Computed values

When Pt<sub>3</sub>S<sub>2</sub>Se<sub>2</sub>Te<sub>2</sub>(010) (Cm, monoclinic) (7.7 Å thick layer) is calculated with DFT-PBEsol, the ⟨d<sub>NN</sub>⟩ is 2.404 angstrom, the extent of the slab's atomic coordinates along the surface normal is 6.722 angstrom and the shortest nearest-neighbor distance is 2.248 angstrom.
We ran HISS on HKSe<sub>3</sub>(100) (P-1, triclinic) (12.6 Å thick layer) and found that its ionisation energy is 5.53 eV.
We ran r2SCAN+rVV10 on Co substituting for Pt in FePt2Ni9 (P4/mmm) (1 in 8) and found that its average DOS within approximately ±0.4 eV of the Fermi level is 0.887 states/eV per atom, its electron spin polarization in an energy window around E<sub>F</sub> is -65.48 %, its total spin magnetic moment of the cell is 44.46 μ_B and its largest local spin magnetic moment μ<sub>spin</sub> is 3.200 μ_B.
We ran DFT-r2SCAN on AlLi<sub>2</sub>Pt (F-43m, cubic) and found that its lattice parameter along the a axis is 6.014 angstrom, its crystallographic density D<sub>x</sub> is 7.206 g/cc, its ⟨d<sub>NN</sub>⟩ is 2.604 angstrom and its shortest nearest-neighbor distance is 2.604 angstrom. As measured, it has a = 5.996 Å (diffraction).
When CFe<sub>2</sub>Si<sub>2</sub>Tb<sub>2</sub>(010) (C2/m, monoclinic) (3.9 Å thick layer) is calculated with DFT-PBEsol, the magnetic moment per atom is 1.63 μ_B/atom.
When Ga<sub>8</sub>S<sub>3</sub>Se<sub>5</sub> (P3m1, trigonal) is calculated with r2SCAN+D3(BJ), the formation energy is -0.72 eV atom⁻¹.
We ran TM on the (100) surface of PbO<sub>2</sub> (lead dioxide) (C2/m, monoclinic) (7.8 Å thick layer) (remark: doubtful: it includes the strain energy of another functional's geometry) and found that its surface energy per unit area is 0.78 J/m2.
We ran optB88-vdW on the (11-20) surface of CoPdSi4 (R-3m) (7.7 Å film) and found that its average DOS within approximately ±0.2 eV of the Fermi level is 0.431 states/eV per atom.
We ran evGW@r2SCAN on a N-on-O substitution (N<sub>O</sub>) (site 2 of 4) in JBW-type silica (substituted fraction x = 1/24) and found that its calculated HOMO-LUMO energy gap ΔE<sub>HL</sub> is 6.076 eV.
We ran DFT-r2SCAN on GeZr<sub>2</sub> (I4/mcm, tetragonal) and found that its average DOS within approximately ±0.4 eV of the Fermi level is 0.516 states/eV per atom.
We ran HSE12 on the (100) surface of Ti5Cu (Cmmm) (4.0 Å film) and found that its electron work function is 3.75 eV.
When CaLa<sub>2</sub>O<sub>2</sub> (I4/mmm, tetragonal) is calculated with HSE12, the average DOS within approximately ±0.2 eV of the Fermi level is 0.512 states/eV per atom.
We ran HISS on a nanosheet of F<sub>2</sub>I<sub>2</sub>O<sub>6</sub>Sn and found that its electron affinity is 2.75 eV.
We ran DFT-PBEsol on Cl substituting for Br (next to 1 Fe) in Cs3FeBr5 (I4/mcm) (1 in 20) and found that its total spin magnetic moment of the cell is 16 μ_B and its largest local spin magnetic moment μ<sub>spin</sub> is 3.326 μ_B.
We ran DFT-r2SCAN on a neutral Ti-on-Ta antisite (Ti<sub>Ta</sub>) (next to 5 Si, 6 Ta and 4 Ti) in Si<sub>6</sub>Ta<sub>5</sub>Ti<sub>5</sub> (Amm2, orthorhombic) (supercell size: 32 atoms, reference: pure elements) and found that its E<sub>f</sub> is -0.24 eV.
When AlCoNiPt(11-20) (R3m, rhombohedral) (6.7 Å thick layer) is calculated with DFT-PBEsol, the electron work function is 4.72 eV.